Simulation summary

We ran HSE06 on C17H13F4NOS (P-1) and found that its calculated band gap E_g is 3.83 eV. We ran r2SCAN+U on CaCuF4 (Pnc2) and found that its calculated band gap E_g is 2.40 eV. We ran HSE06 on ordered RaZr0.5Ti0.5O3 (Fm-3m) and found that its calculated band gap E_g is 3.84 eV. We ran HSE06 on Rb2Cu2ThSe4 (C2/m) and found that its calculated band gap E_g is 1.60 eV. We ran HSE06 on LaGd(PO4)2 (I-4m2) and found that its calculated band gap E_g is 7.29 eV. When NaV2Se3S (Pm) is calculated with r²SCAN, the calculated band gap E_g is 0.00 eV. We ran HSE06 on Ho3Si3O10F (P21/c) (remark: 4f levels left out) and found that its calculated band gap E_g is 7.02 eV. We ran r2SCAN+U on Sr3LaCo2Ta2O12 (P1) and found that its calculated band gap E_g is 1.12 eV. When CaInSb (Cmcm) is calculated with HSE06, the calculated band gap E_g is 0.00 eV. When Zr6CI14 (Cmce) is calculated with HSE06, the calculated band gap E_g is 1.29 eV. When NaCeP4O12 (P21/c) is calculated with HSE06, the calculated band gap E_g is 4.80 eV. We ran HSE06 on Ba6Cu11F34 (P-1) and found that its calculated band gap E_g is 4.63 eV. We ran HSE06 on Ag2Sc2TiS6 (P-31m) and found that its calculated band gap E_g is 1.26 eV. We ran HSE06 on MnTaVO6 (P-31c) and found that its calculated band gap E_g is 2.07 eV. We ran r2SCAN+rVV10 on C2H3N (MeCN) (Cmc21) and found that its calculated band gap E_g is 6.75 eV. We ran r²SCAN on U2Pt2In (P4/mbm) and found that its calculated band gap E_g is 0.00 eV. In experiments on it, the band gap is 0 eV (U3Si2 type, a metal, no gap). We ran HSE06 on KScSnBr6 (P-31c) and found that its calculated band gap E_g is 3.68 eV. We ran GW (G0W0 from HSE06) on monoclinic vanadium dioxide (P21/c) and found that its calculated band gap E_g is 1.73 eV. When it is measured, the optical gap is 0.6 eV (monoclinic M1). When C18H22CuN4O8S2 (P-1) is calculated with HSE06, the calculated band gap E_g is 2.50 eV. When DyCuPb (P63/mmc) is calculated with HSE06 (remark: 4f levels left out), the calculated band gap E_g is 0.00 eV. When Li2Pb3USe6 (C2/m) is calculated with HSE06, the calculated band gap E_g is 1.70 eV. We ran r2SCAN+U+rVV10 on Cs2RbMoBr6 (Fm-3m) and found that its calculated band gap E_g is 3.38 eV. When C14H28Eu2N4O24 (P-1) is calculated with HSE06, the calculated band gap E_g is 3.21 eV. When AgAlS2 (R3m) is calculated with HSE06, the calculated band gap E_g is 2.70 eV. Experimentally, AgAlS2 (I-42d) has a band gap of 3.13 eV (single crystal, room-temperature gap). When Ba5MgIn4 (P4/mmm) is calculated with r²SCAN, the calculated band gap E_g is 0.00 eV. We ran HSE06 on HgSnAs2 (I-42d) and found that its calculated band gap E_g is 0.00 eV. When K14In4O13 (P21/c) is calculated with HSE06, the calculated band gap E_g is 3.31 eV. When BaH2TeO2F4 (Pmn21) is calculated with HSE06, the calculated band gap E_g is 6.38 eV. In the lab, BaH2TeO2F4 (Pmn21) shows an optical gap of 5.9 eV. When TlBeCrTe3 (P21/m) is calculated with HSE06, the calculated band gap E_g is 0.87 eV. When TbH2Br (R-3m) is calculated with GW (G0W0 from r2SCAN) (remark: 4f levels left out), the calculated band gap E_g is 3.30 eV. When NbO2 (Pbca) is calculated with HSE06, the calculated band gap E_g is 0.33 eV. As measured, NbO2 (I41/a) has a band gap of 0.88 eV. We ran r²SCAN on Ru5GaGe4 (P4/mmm) and found that its calculated band gap E_g is 0.00 eV.